DFT results

## Hf₄AgC₂S (space group P-6m2)
HSE03 results
atomic volume: 16 Å^3/atom

## HfSn₃O₈ (space group C222)
r2SCAN+D3(BJ)-ATM results
atomic volume: 14 Å^3/atom

## FeAlO₄ (space group P2₁/c)
GGA-PBEsol results
remark: not the ground state
atomic volume: 9 Å^3/atom

## TiTaV₂Ge₂ (space group P4mm)
DFT-LDA results
atomic volume: 15 Å^3/atom

## α-Ti, -2% [0001] uniaxial strain
PET-MAD-S 1.6 (machine-learned potential) results
atomic volume: 17 Å^3/atom
experiment: unstrained Ti (P63/mmc): volume 17.66 Å³/atom (diffraction)

## rock salt ZnO, -0.5% [001] uniaxial strain
GGA-PBEsol results
atomic volume: 10 Å^3/atom
experiment: unstrained ZnO (P63mc): volume 11.90 Å³/atom (298 K, diffraction)

## AgGaSnS₄ (space group I-4)
GGA-PBEsol results
atomic volume: 23 Å^3/atom

## HgCuSTe (space group R3m)
DFT-LDA results
atomic volume: 23 Å^3/atom

## monoclinic WP₂
HSEsol results
atomic volume: 14 Å^3/atom
experiment: volume 14.60 Å³/atom (diffraction)

## Na₂SiSeO₆ (space group R3)
GGA-PBEsol results
atomic volume: 11 Å^3/atom

## GaSbO₄ (space group F-43m)
optB86b-vdW results
atomic volume: 25 Å^3/atom

## K₂AgSbO₄ (space group I-4)
vdW-DF3-opt2 results
atomic volume: 18 Å^3/atom

## MgLaCuZn (space group F-43m)
WC results
atomic volume: 20 Å^3/atom

## AuAgIn₄ (space group P4/mmm)
HSE results
atomic volume: 24 Å^3/atom

## InP (space group Cmc21)
r²SCAN results
atomic volume: 26 Å^3/atom
experiment: InP (F-43m): volume 25.41 Å³/atom (diffraction)

## L12-ordered Ni₃Co
GGA-PBEsol results
atomic volume: 10 Å^3/atom

## IrAsTe (space group P2₁3)
GGA-PBEsol results
atomic volume: 20 Å^3/atom

## TaAl₂ (space group Pmmn)
r2SCAN+rVV10 results
atomic volume: 17 Å^3/atom

## KNO₂ (space group Imm2)
GGA-PBEsol results
atomic volume: 18 Å^3/atom
experiment: KNO2 (Cm): volume 18.41 Å³/atom (diffraction)

## InGaPSb (space group Cc)
r²SCAN results
atomic volume: 27 Å^3/atom

## TaNb₃As₄O₄ (space group Cm)
MACE-MPA-0 (machine-learned potential) results
atomic volume: 21 Å^3/atom

## VCu (space group Cmmm)
PET-OMAD-S (machine-learned potential) results
atomic volume: 12 Å^3/atom

## Mg₄AuCu (space group I422)
GGA-PBEsol results
atomic volume: 19 Å^3/atom

## Mg₃ZnTe₄ (space group P-43m)
r²SCAN results
atomic volume: 32 Å^3/atom

## CuAl2-type Ta₂Ni (space group I4/mcm), biaxially strained by -1.5% in the (001) plane
GGA-PBEsol results
atomic volume: 15 Å^3/atom
experiment: unstrained Ta2Ni (I4/mcm): volume 15.55 Å³/atom (diffraction)

## SnS₂ (space group Pnnm)
TM results
remark: doubtful: it relaxed to a cell whose proportions differ from the given one's by over 8%
atomic volume: 24 Å^3/atom

## HfTaGe (space group Ima2)
r2SCAN-L results
atomic volume: 18 Å^3/atom

## Hg₂Zn₃S₂Te₃ (space group R3m), biaxially strained by -0.5% in the (10-10) plane
HSE results
atomic volume: 27 Å^3/atom

## CdSc3C (space group Pm-3m)
r²SCAN results
atomic volume: 19 Å^3/atom

## RhIn2 (space group I4/mcm)
optB88-vdW results
atomic volume: 21 Å^3/atom

## Ca₂O₂Cl₃ (space group C2/m), -2% [100] uniaxial strain
MACE-MPA-0 (machine-learned potential) results
remark: doubtful: it relaxed to a cell whose proportions differ from the given one's by over 8%
atomic volume: 22 Å^3/atom

## stannite Cu2HgSiTe4 (space group I-42m)
r²SCAN results
atomic volume: 28 Å^3/atom